GaHf4Se4S4 (F-43m) by PBE -> heat of formation -1.26 eV atom⁻¹
WLaBaLiO6 (P21, No. 4) by HSE06 -> heat of formation -2.81 eV atom⁻¹
Ba2RaBr6 (I4/mmm, No. 139) by r2SCAN+rVV10 -> wavenumber of the strongest IR band 97 cm^-1, maximum IR mode intensity 499 km/mol per formula unit, volume-normalized sum of all IR mode intensities 2.18 km/mol per Å³, ratio of strongest-line to total infrared intensity (I_max/I_tot) 66 %, ω_max(Γ) without LO-TO splitting 134 cm^-1
BaHgSn (P63mc) by r2SCAN+rVV10 -> K_0 37 GPa
Mn2NiBi2 (P63mc), transition: Curie by PBE linear response -> Weiss temperature from linear-response exchange parameters 775 K, energy width of the spin-wave dispersion from a linear-response (LR) calculation 136 meV
Lu2Ca2BaO6 (Cmcm, No. 63) by r2SCAN -> heat of formation -3.42 eV atom⁻¹
YMgPt (P-62m) by r2SCAN -> density 8.04 g cm⁻³, E_compound − E_competing phases 7 meV/atom, crystal binding energy relative to isolated atoms 4.85 eV atom⁻¹, DOS(E_F) 0.78 per eV per atom
HgBaSe2 (Amm2, No. 38) by an optimally tuned hybrid with spin-orbit coupling -> calculated band-gap energy 2.21 eV; vs measured: HgBaSe2 (Pmc21): band gap = 1.56 eV (optical diffuse reflectance spectroscopy)
AlPO4-34 (R-3) by r2SCAN+rVV10 -> density 1.48 g cm⁻³, E_compound − E_competing phases 50 meV/atom, crystal binding energy relative to isolated atoms 5.95 eV atom⁻¹; vs measured: AlPO4 (berlinite, P3121): density = 2.64 g/cm³
Ir3Ti2Hf3 (P63/mcm, No. 193) by r2SCAN -> V/N 17.5 Å³/atom
V2SrBa2O8 (P21/m, No. 11) by r2SCAN -> V/N 15.2 Å³/atom
AlZn2Si2N5 (C2221, No. 20) by PBE -> K_0 196 GPa
CsCrCu3As2 (Pnma) by r2SCAN+rVV10 -> density 6.33 g cm⁻³, E_compound − E_competing phases 71 meV/atom, crystal binding energy relative to isolated atoms 3.52 eV atom⁻¹, DOS(E_F) 0.31 per eV per atom
CoO2H (Fdd2, No. 43) by r2SCAN -> V/N 6.8 Å³/atom; vs measured: CoO2H (P63/mmc): volume = 7.77 Å³/atom (diffraction)
Eu2HClF2 (P-3m1) by r2SCAN (remark: the magnetic order is undecided) -> site magnetic moment (max.) 6.73 Bohr magnetons, magnetic polarization J 1.57 T, E(lowest non-FM order) − E(FM) 1 meV per magnetic atom
U2SrSe4 (I-42d, No. 122) by PBE -> density 8.31 g cm⁻³, E_compound − E_competing phases 73 meV/atom, crystal binding energy relative to isolated atoms 4.88 eV atom⁻¹, DOS(E_F) 0.93 per eV per atom
LiMnInS3 (R3m) by r2SCAN -> energy gain of the lowest magnetic state found (collinear or noncollinear) over the trial's own order 15.4 meV per magnetic atom, energy gain of noncollinear order at fixed geometry 17.1 meV per magnetic atom, angle between the nearest non-collinear spins 120 deg, E(lowest collinear) − E(noncollinear) 15.4 meV per magnetic atom, E(lowest coplanar or collinear) − E(noncoplanar) 0.0 meV per magnetic atom, ΔE = E(FM) − E(lowest order, noncollinear included) 159 meV per magnetic atom
BaLi2Si (Pmmn, No. 59) by HSE06 -> magnetization M 0.00 Bohr magnetons per atom
YbPbF4 (I41/amd, No. 141) by HSE06 -> heat of formation -3.15 eV atom⁻¹
PdGeF8 (Imm2, No. 44) by PBE -> calculated band-gap energy 0.48 eV
MnFeO4H2 (P21, No. 4) by r2SCAN -> calculated smallest direct band-gap energy E_g,dir 1.01 eV
Ag3LiCs2Cl6 (C2, No. 5) by r2SCAN+rVV10 -> calculated band-gap energy 2.97 eV
TlAuBr2 (I4/mcm) by r2SCAN+rVV10 -> heat of formation -0.51 eV atom⁻¹
SnCuF6 (P-1, No. 2), element: Li by r2SCAN -> average Li insertion potential 2.90 V, gravimetric capacity when filled with Li 88 mAh/g